Calculated properties

crystal & space group & case & functional & remark & result & measured \\
\hline
IrF4 & Fdd2 & 5 GPa & DFT (LDA) & doubtful: the smearing may have much effect on the result & maximum site-projected spin moment 0.681 Bohr magnetons & - \\
Ce2CuAgO2S2 & P2_1/m & - & DFT (PBEsol) & - & maximum site-projected spin moment 0.719 Bohr magnetons & - \\
Ba2UCrO6 & P4/mmm & P4/mmm configuration, 33% heteroatomic pairs & hybrid DFT (HSE06) & - & maximum site-projected spin moment 2.826 Bohr magnetons & - \\
Cs2MnCl4 & I4/mmm & - & PBEsol+SOC & not the ground state & maximum site-projected spin moment 4.443 Bohr magnetons; largest orbital moment magnitude on any atom 0.003 Bohr magnetons & ordered moment 4.9 μB (α (low-temperature, K2NiF4 type), for Mn, 4.2 K, neutron diffraction) \\
MgVF6 & Fm-3m & - & r²SCAN+SOC & - & maximum site-projected spin moment 0.952 Bohr magnetons; largest orbital moment magnitude on any atom 0.016 Bohr magnetons & - \\
MgAg2MnO4 & P2/m & -2.25% biaxial strain parallel to (001) & DFT (r2SCAN) & - & maximum site-projected spin moment 2.639 Bohr magnetons; strain energy per atom 10.70 meV per atom; mean in-plane stress σ_∥ (positive = tensile) -6.770 GPa & - \\
Ba2CrNbO6 & Fm-3m & - & WC & not the ground state & maximum site-projected spin moment 2.534 Bohr magnetons; magneto-crystalline anisotropy energy per atom (positive values indicate an easy axis) 0.000 meV per atom; magnetocrystalline anisotropy constant K (K > 0 for an easy axis) 0.000 MJ/m³; local orbital moment on the most magnetic species -0.043 Bohr magnetons & - \\
La3FeO6 & Cmc2_1 & AFM stacking of FM (001) layers & optB88-vdW & - & maximum site-projected spin moment 3.820 Bohr magnetons & - \\
Na2CdMnCl6 & R3 & - & DFT (r2SCAN) & - & maximum site-projected spin moment 4.407 Bohr magnetons & - \\
Mg3MnO4 & Cmmm & - & AM05 & not the ground state & maximum site-projected spin moment 4.391 Bohr magnetons & - \\
K2NiPbO4 & P2/m & AFM stacking of FM (001) layers & GAM & - & maximum site-projected spin moment 1.502 Bohr magnetons & - \\
BaVF6 & R-3 & - & optB88-vdW+SOC & - & maximum site-projected spin moment 0.940 Bohr magnetons; largest orbital moment magnitude on any atom 0.076 Bohr magnetons & - \\
KIrF6 & R-3m & - & hybrid DFT (HSE06) & - & maximum site-projected spin moment 1.392 Bohr magnetons; median of the energy distribution of optical transitions 9.630 eV & - \\
Cu2Ti3O8 & C2/m & - & hybrid DFT (HSE06) & - & maximum site-projected spin moment 0.749 Bohr magnetons & - \\
U2O2Cl5 & Cmmm & - & r²SCAN+SOC & - & maximum site-projected spin moment 1.450 Bohr magnetons; largest orbital moment magnitude on any atom 0.773 Bohr magnetons & - \\
double perovskite Sc2MnNiO6 & - & - & DFT (r2SCAN) & - & maximum site-projected spin moment 2.907 Bohr magnetons & - \\
defect chalcopyrite CoGa2S4 & - & spiral magnetic structure, 120° turn angle & PBEsol+U & - & maximum site-projected spin moment 2.325 Bohr magnetons; ΔE with respect to the parallel-spin start -4.103 meV per Co atom & - \\
W3VS8 & P-6m2 & - & HSE03 & - & maximum site-projected spin moment 1.104 Bohr magnetons & - \\
TiNb2Mn3 & P4/mmm & +1.2% uniaxial strain along [001] & DFT (PBEsol) & - & maximum site-projected spin moment 0.000 Bohr magnetons; strain energy per atom 1.937 meV per atom; uniaxial stress (+ tensile, − compressive) 4.173 GPa & - \\
TiNiSn & F-43m & cell parameters taken from ZrNiSn & DFT (r2SCAN) & - & maximum site-projected spin moment 0.000 Bohr magnetons; ν_VRH 0.217; longitudinal acoustic velocity (polycrystalline average) 4.950 km/s; polycrystalline transverse sound velocity 2.977 km/s; Debye temperature Θ_D from the average sound velocity 367.0 K & unstrained TiNiSn (F-43m): Debye temperature 417 K (calorimetric, low-temperature specific heat); unstrained TiNiSn (half-Heusler, F-43m): Poisson's ratio 0.271 (polycrystal, hot-pressed) \\
Rb2MnF4 & Fmmm & - & hybrid DFT (HSE06) & - & maximum site-projected spin moment 4.620 Bohr magnetons & - \\
NiNa2Mn2O6 & R3 & cell parameters taken from NiAg2Mn2O6 & DFT (r2SCAN) & - & maximum site-projected spin moment 2.845 Bohr magnetons & - \\
melilite-type Ba2CuGe2O7 & - & - & r²SCAN0 & - & maximum site-projected spin moment 0.812 Bohr magnetons & - \\
CsNaMnCl4Br2 & I-4m2 & - & TASK & - & maximum site-projected spin moment 3.399 Bohr magnetons & - \\